In3GaN3As (P3m1), (11-20) surface, 7.1 Å film | HSE06 hybrid DFT | E_vac − E_CBM: 4.39 eV
orthorhombic GeSe, two-dimensional (2D) nanosheet, number of layers: 1 | DFT (PBEsol) | E_vac − E_CBM: 3.47 eV [measured: GeSe (Pnma): electron affinity = 4.27 eV (ionisation energy less the band gap)]
GaInO3 (R-3), (0001) surface, 4.7 Å film | DFT (PBE) | E_vac − E_CBM: 3.96 eV
ordered In0.4Ga0.6Sb(100) surface (Imm2, No. 44), 8.9 Å thick film | r2SCAN meta-GGA | E_vac − E_CBM: 3.91 eV
β-Ge3N4(0001) surface (P6_3/m, No. 176), 4.6 Å thick film | PBE0@PBE | E_vac − E_CBM: 5.11 eV
PdS2 (Pbca), (010) surface, 8.4 Å film | DFT (PBEsol) | E_vac − E_CBM: 4.91 eV
GaPO4(100) surface (I-4, No. 82), 9.9 Å thick film | DFT (PBEsol) | E_vac − E_CBM: 5.27 eV
AlInNSb(11-20) surface (P3m1, No. 156), 3.9 Å thick film | DFT (PBEsol) | E_vac − E_CBM: 3.67 eV
orthorhombic Ta3N5(010) surface, 10.2 Å thick film | DFT (PBEsol) | E_vac − E_CBM: 4.90 eV
InP(110) surface, 6.3 Å thick film | PBE+D3(BJ) | E_vac − E_CBM: 4.52 eV [measured: electron affinity = 4.38 eV (single crystal, (110) face, photoelectric threshold minus gap)]
ScTlS2 (P63/mmc), (11-20) surface, 5.6 Å film | DFT (PBEsol) | E_vac − E_CBM: 3.32 eV
rock salt SrO(001) surface (Fm-3m, No. 225), 12.8 Å thick film | DFT (PBEsol) | E_vac − E_CBM: 1.07 eV [measured: SrO (Fm-3m): electron affinity = 1 eV]
Ga3P2As(11-20) surface (P3m1, No. 156), 5.8 Å thick film | HSE06@PBE | E_vac − E_CBM: 4.74 eV
antifluorite K2S(111) surface, 12.9 Å thick film | DFT-LDA | E_vac − E_CBM: 0.70 eV
CdZn2O3 (Imm2), (010) surface, 20.4 Å film | PBE0@PBE | E_vac − E_CBM: 5.50 eV
ordered InSe0.5S0.5 (R3m, No. 160), two-dimensional (2D) nanosheet, 4L | PBE+D3(BJ) (remark: doubtful) | E_vac − E_CBM: 5.17 eV
AlGaInSb3(010) surface (Cm, No. 8), 6.6 Å thick film | PBE+D3 | E_vac − E_CBM: 4.48 eV
BiCdS2Br(010) surface (C2/m, No. 12), 4.0 Å thick film | DFT-LDA | E_vac − E_CBM: 4.25 eV
Cd2AsBr(11-20) surface (P3m1, No. 156), 4.4 Å thick film | PBE+D3(BJ) | E_vac − E_CBM: 3.39 eV
orthorhombic ZnGeN2(100) surface (Pna2_1, No. 33), 11.0 Å thick film | HSE06@PBE | E_vac − E_CBM: 4.22 eV
SnMg2SiN4(100) surface (I-4, No. 82), 11.8 Å thick film | DFT (PBEsol) | E_vac − E_CBM: 5.09 eV
hexagonal diamond Si(10-10) surface, 6.6 Å film with H-terminated surfaces | BLYP | E_vac − E_CBM: 3.32 eV
HfSiO4(110) surface (I4_1/amd, No. 141), 9.4 Å thick film | PBE0@PBE | E_vac − E_CBM: 2.61 eV
Al2Ga3P2As3(100) surface (Imm2, No. 44), 8.0 Å thick film | r2SCAN+D3(BJ) (remark: doubtful: the k-points may have missed a band edge, or a crossing of bands) | E_vac − E_CBM: 4.04 eV
SnO2(0001) surface (P3_121, No. 152), 8.3 Å thick film | HSE06+D3(BJ) | E_vac − E_CBM: 5.18 eV [measured: SnO2 (P42/mnm): electron affinity = 4.5 eV]
ordered Ba0.5Sr0.5Cl2(101) surface (P4/mmm, No. 123), 12.3 Å thick film | r2SCAN meta-GGA | E_vac − E_CBM: 1.61 eV
MgZn4S5 (R3m), (11-20) surface, 3.9 Å film | DFT (PBE) | E_vac − E_CBM: 3.24 eV
ordered Sr0.5Ca0.5F2(11-20) surface (R-3m, No. 166), 4.0 Å thick film | DFT (PBEsol) | E_vac − E_CBM: 1.18 eV
ordered Zr0.5Ti0.5O2(001) surface (P2/c, No. 13), 12.7 Å thick film | WC | E_vac − E_CBM: 3.64 eV
HfSeS (P3m1, No. 156), two-dimensional (2D) nanosheet, number of layers: 1 | DFT-LDA (remark: doubtful) | E_vac − E_CBM: 5.45 eV
Zn2CdTe3(11-20) surface (P3m1, No. 156), 4.3 Å thick film | PBE0@PBE | E_vac − E_CBM: 2.42 eV
tetradymite-type Bi2Se2Te, two-dimensional (2D) nanosheet, 2L | DFT-LDA | E_vac − E_CBM: 5.12 eV